| crystal | symmetry | case | theory | result | expt. |
|---|---|---|---|---|---|
| YRh3C | Pm-3m | +3% uniaxial strain along [111] | DFT-LDA | volume 14.0 Å³/atom | - |
| Au2O3 | Fdd2 | - | RPBE | energy of formation 0.13 eV/atom | formation enthalpy -13 kJ/mol (by differential scanning calorimetry) |